Compound & Symmetry & System & Functional & Remark & Result & measured \\
\hline
potassium telluride (K$_2$Te) & P6$_3$/mmc, no. 194 & - & GW (G0W0 from PBE) & - & calculated lowest direct band-gap energy E$_{dir}$ 3.001 eV & - \\
AuCu3-type YIn3 & Pm-3m & - & r²SCAN & - & mean atomic volume 24.6 Å³ per atom & volume 24.33 Å³/atom (diffraction) \\
ferroelectric lithium tantalate & - & uniaxial strain ε = -1.5% along [11$\bar{2}$0] & PET-MAD-S 1.6+D3(BJ) (machine-learned potential) & - & minimum optical phonon frequency ω$_{min}$ at the Γ point (imaginary modes negative) 148.5 1/cm & - \\
chromium molybdenum oxide (Cr$_2$MoO$_9$) & P$\bar{3}$m1, no. 164 & - & PBE & - & D$_{calc}$ 3.817 g/cm3; average nearest-neighbor distance 1.820 Å; unit cell dimension a 5.205 Å; lattice parameter c 6.378 Å; average nearest-neighbor distance at the 6-coordinate Cr site 1.813 Å & - \\
scandium gallium aluminum nitride (Sc$_3$Ga$_2$AlN$_6$) & P3m1, no. 156 & - & PBE & - & D$_{calc}$ 4.099 g/cm3; average nearest-neighbor distance 1.996 Å; unit cell dimension a 3.359 Å; lattice parameter c 15.98 Å; average nearest-neighbor distance at the 4-coordinate Ga site 2.010 Å & - \\
LaLuAl2O6 & I-42m & -2.4% biaxial strain in the (100) plane & PBEsol & doubtful & strain energy E$_s$ 17.41 meV/atom & - \\
PbSi$_2$Ge$_3$ & C222$_1$, no. 20 & - & r²SCAN & doubtful: it includes the strain energy of another functional's geometry & configurational energy (C222 ordering taken as zero) -19.97 meV/atom & - \\
CoAsO$_3$ & R3c, no. 161 & - & PBEsol & - & unit cell dimension a 5.243 Å; lattice parameter c 13.06 Å; D$_{calc}$ 5.830 g/cm3; average nearest-neighbor distance 1.906 Å; minimum first-shell coordination distance d$_{min}$ of O 1.896 Å; longest O–neighbour distance in the first coordination sphere 1.948 Å & - \\
corundum-type indium oxide & - & +3.6% (0001) biaxial strain, out-of-plane dimension fixed & PET-OMAD-S+D3(BJ) (machine-learned potential) & - & strain energy E$_s$ 40.17 meV/atom; mean in-plane stress σ$_∥$ (positive = tensile) 13.10 GPa & - \\
MoMnP2 & P-3m1 & - & PBE & - & density of states N(E) averaged over approximately E$_F$ ± 0.2 eV 0.527 states/eV per atom; average electron speed at the Fermi level 3.736 10⁵ m/s; spin polarization near E$_F$ 0.49 %; maximum local spin moment 1.765 Bohr magnetons & - \\
PbSi2C2Sn & P3m1 & +1.5% biaxial strain in the (0001) plane & LDA & - & calculated energy band gap 0.00 eV & - \\
InTe & C2/m & on the lattice of InSe & r2SCAN+rVV10 & doubtful: the gap is so narrow that the bands may be crossed or inverted & calculated lowest direct band-gap energy E$_{dir}$ 0.639 eV & unstrained InTe (tetragonal TlSe-type, I4/mcm): band gap 0.4 eV (77 K, scanning tunnelling spectroscopy) \\
HfTiN & Pmn21 & +2.4% biaxial strain in the (010) plane, other dimensions held & PBE & - & density of states N(E) averaged over approximately E$_F$ ± 0.2 eV 0.484 states/eV per atom & - \\
rubidium gallium vanadium fluoride (Rb$_4$GaVF$_{12}$) & P$\bar{3}$m1, no. 164 & uniaxial strain ε = +1.5% along [0001] & HSE06 & - & calculated energy band gap 2.83 eV & - \\
indium gallium phosphide (InGaP$_2$) & P3m1, no. 156 & - & MACE-MPA-0 (machine-learned potential) & without LO-TO splitting & maximum zone-center phonon frequency (no LO-TO splitting) 338 1/cm & InGaP2 (alloy, F-43m): highest zone-centre phonon 372 cm⁻¹ (infrared transmission) \\
hafnium niobium oxide (Hf$_3$NbO$_8$) & Pm$\bar{3}$m, no. 221 & - & r2SCAN+rVV10 & - & modulus of rigidity (Hill average) 121.4 GPa; Young's modulus (Voigt–Reuss–Hill average) 318.9 GPa; C$_{11}$ 582.7 GPa; C$_{12}$ 135.2 GPa; C$_{44}$ 78.64 GPa; ν$_{VRH}$ 0.313 & - \\
TaNbW2Se8 & Cmmm & - & PBE & - & density of states N(E) averaged over approximately E$_F$ ± 0.4 eV 0.479 states/eV per atom & - \\
Cd$_3$Zn$_3$SSe$_5$ & P3m1, no. 156 & - & PBEsol & - & mean atomic volume 24.7 Å³ per atom & - \\
tungsten vanadium oxide (WVO$_4$) & Cmmm, no. 65 & ↑↓↑↓ spin stacking of (010) planes & r²SCAN & - & density of states N(E) averaged over approximately E$_F$ ± 0.4 eV 0.394 states/eV per atom; maximum local spin moment 1.417 Bohr magnetons & - \\
intermetallic Li$_6$In$_5$Al & P3m1, no. 156 & - & PBE & - & mean atomic volume 19.6 Å³ per atom & - \\
rutile hafnium oxide & - & uniaxial [110] strain of +3%, laterally clamped & GLLB-SC & - & hole effective mass m$_h$* harmonically averaged over directions 2.395 mₑ & - \\
2H-tantalum disulfide & P6$_3$/mmc, no. 194 & at 1.5 GPa & PBE+D3(BJ) & - & calculated energy band gap 0.00 eV & - \\
TiSeTe & - & sheet & PBEsol & - & work function Φ 5.23 eV & - \\
lead copper sulfide (PbCu$_2$S$_2$) & I4/mmm, no. 139 & - & AM05 & - & minimum optical phonon frequency ω$_{min}$ at the Γ point (imaginary modes negative) 28.00 1/cm & - \\
CdZn2S3 & I-4m2 & +2% biaxial strain in the (001) plane & PBE & - & out-of-plane strain ε$_⊥$ for the (001) orientation -2.459 % & - \\
fcc platinum & - & - & GFN1-xTB (tight binding) & - & mean atomic volume 17.3 Å³ per atom & volume 15.08 Å³/atom (diffraction) \\
VWGe$_2$Si$_2$ & P4/mmm, no. 123 & - & LDA & - & calculated energy band gap 0.00 eV & - \\
ThGeSe & I4/mmm, no. 139 & - & PET-MAD-S 1.6 (machine-learned potential) & - & minimum optical phonon frequency ω$_{min}$ at the Γ point (imaginary modes negative) 67.85 1/cm & - \\
Cd3ZnS4 & Pm & +1% biaxial strain in the (001) plane, other dimensions held & PBEsol & - & hole effective mass m$_h$* harmonically averaged over directions 0.312 mₑ; strain energy E$_s$ 1.673 meV/atom; mean in-plane stress σ$_∥$ (positive = tensile) 1.419 GPa & - \\
wurtzite GaN & P63mc & +1.5% biaxial strain in the (11-20) plane & PBEsol & without LO-TO splitting & maximum zone-center phonon frequency (no LO-TO splitting) 651 1/cm & unstrained GaN (P63mc): highest zone-centre phonon 692 cm⁻¹ (300 K, inelastic x-ray scattering) \\
aluminum vanadium selenide (AlVSe$_4$) & - & sheet, under an in-plane biaxial strain of +1.5% & PBEsol & - & work function Φ 5.56 eV & - \\
tungsten manganese silicide (W$_2$MnSi) & Fm$\bar{3}$m, no. 225 & - & PBEsol & not the ground state & density of states N(E) averaged over approximately E$_F$ ± 0.2 eV 0.956 states/eV per atom; average electron speed at the Fermi level 3.771 10⁵ m/s; spin polarization near E$_F$ 41.00 %; maximum local spin moment 1.788 Bohr magnetons & - \\